Calculated properties

When a (1 0 0) slab of Sr2MgB2O6 [No. 12] (film 4.0 angstroms in thickness) is calculated with HSE06@PBE, the computed energy band gap is 4.10 eV. In the lab, bulk Sr2MgB2O6 (C2/m) shows an optical gap of 7.21 eV (single crystal, UV cut-off edge in transmission).
We ran r²SCAN on a sheet of In3AlGa2Se6 (remark: doubtful: it includes the strain energy of another functional's geometry) and found that its formation energy per atom is -0.68 eV atom⁻¹.